Computed values

[vdW-DF-C09] BaBiCdF (space group P4/nmm, No. 129): bulk modulus K = 44 GPa
[PET-OMat-S (machine-learned potential)] Co9CrSc2 (space group P4/mmm, No. 123): bulk modulus K = 124 GPa
[DFT (PBEsol)] CoMnSi (space group I4mm, No. 107): bulk modulus K = 233 GPa
[MACE-MPA-0 (machine-learned potential)] Hf5Mn4Co (space group P4/mmm): bulk modulus K = 133 GPa
[PET-MAD-S 1.6 (machine-learned potential)] AgAu3Cd10Mg2 (space group Cm, No. 8): bulk modulus K = 67 GPa
[PET-OMat-S+D3(BJ) (machine-learned potential)] ordered Rb0.8K0.2I (space group Immm, No. 71): bulk modulus K = 12 GPa
[r2SCAN meta-GGA] Hf3Pt (space group Cmcm, No. 63): bulk modulus K = 131 GPa
[r2SCAN meta-GGA] Be3Mg3Se5Te (space group P3m1, No. 156): bulk modulus K = 58 GPa
[DFT (PBEsol)] hexagonal LiO (space group P63/mmc), started as P63/mmc: bulk modulus K = 79 GPa; vs experimental value: bulk modulus 94.77 GPa (powder, synchrotron XRD in a diamond anvil cell to 57 GPa)
[PBEsol+D3(BJ)] Cu2HgSnSe4 (space group I-4): bulk modulus K = 66 GPa
[PET-OMAD-S (machine-learned potential)] La2PPt8 (space group Amm2, No. 38): bulk modulus K = 168 GPa
[DFT (PBEsol)] C2MgN4Sn (space group R-3m, No. 166): bulk modulus K = 76 GPa
[MACE-MPA-0 (machine-learned potential)] AgMgPd2 (space group P4/mmm, No. 123): bulk modulus K = 108 GPa
[PET-OMat-S (machine-learned potential)] IrRe3 (space group Pm-3m, No. 221): bulk modulus K = 347 GPa
[DFT (PBEsol)] Ru6Si5W (space group Cmmm, No. 65): bulk modulus K = 275 GPa
[MACE-MPA-0 (machine-learned potential)] Au2CoPd (space group P4/mmm, No. 123): bulk modulus K = 144 GPa